First-principles data

| crystal | space group | method | remark | total magnetic moment per atom [μB/atom] | experiment |
|---|---|---|---|---|---|
| CuZn4Al | P3m1 | r2SCAN meta-GGA | - | 0.00 | - |
| CuBe2GaS4 | I-4 | r2SCAN meta-GGA | - | 0.00 | - |
| Sn4O(PO4)2 | I-4 | r²SCAN+rVV10 | - | 0.00 | - |
| VW4 | I4/m | r2SCAN meta-GGA | - | 0.00 | - |
| GdWH8 | I4mm | r2SCAN meta-GGA | - | 0.80 | - |
| caesium sulfate | Fddd | r2SCAN meta-GGA | - | 0.00 | - |
| CsInTe2 | I4/mcm | r²SCAN+rVV10 | - | 0.00 | - |
| TaO2(OCN) | Pc | rVV10 | - | 0.00 | - |
| KPb2Br5 | I4/mcm | r²SCAN+rVV10 | - | 0.00 | - |
| CuAuH2Se2 | P2/c | r²SCAN+D4 | - | 0.00 | - |
| LiAt | Fm-3m | r²SCAN+rVV10 | - | 0.00 | - |
| K2NiF4-type K2MgF4 | - | r2SCAN meta-GGA | - | 0.00 | - |
| LaInH6 | R-3 | r²SCANh | - | 0.00 | - |
| PClO3 | P21 | vdW-DF3-opt2 | - | 0.00 | - |
| Li3CaC2 | P-1 | r2SCAN meta-GGA | - | 0.00 | - |
| PdAgBe4 | F-43m | DFT (PBEsol) | - | 0.00 | - |
| SrCaN | C2/m | optB86b-vdW | - | 0.00 | - |
| thorium(IV) phosphide | I-43d | r²SCAN+rVV10 | - | 0.00 | - |
| LuInS2 | R-3m | r²SCAN+rVV10 | - | 0.00 | - |
| ordered Ba0.5Ca0.5Te | R-3m | r²SCAN+rVV10 | - | 0.00 | - |
| lithium thiocyanate | C2/m | r2SCAN meta-GGA | - | 0.00 | - |
| CaEuSnCl6 | P-6 | r²SCAN+rVV10 | the magnetic order is undecided | 0.78 | - |
| ice XIc (water) | - | r²SCAN+D4 | - | 0.00 | - |
| Rb2LiYF6 | Fm-3m | HSE06 hybrid DFT | - | 0.00 | - |
| TbPd2P2 | I4/mmm | r2SCAN meta-GGA | 4f moments left out | 0.00 | saturation moment per atom = 1.8 μB (single crystal, in a saturating field, 2 K, extraction magnetometry) |
| CaSc2Te2Br4 | C2/m | r2SCAN meta-GGA | - | 0.00 | - |
| CsAsI4 | Cmcm | DFT (PBE) | - | 0.00 | - |
| Y3Rh3Ga8 | Immm | r2SCAN meta-GGA | - | 0.00 | - |
| Sb4Te3 | R-3m | r²SCAN+rVV10 | - | 0.00 | - |
| K2HfO3 | P63/mcm | r²SCAN+rVV10 | - | 0.00 | - |
| Hf5O7F6 | Pmma | HSE06 hybrid DFT | - | 0.00 | - |
| TiGeTe | P4/nmm | r²SCAN+rVV10 | - | 0.00 | - |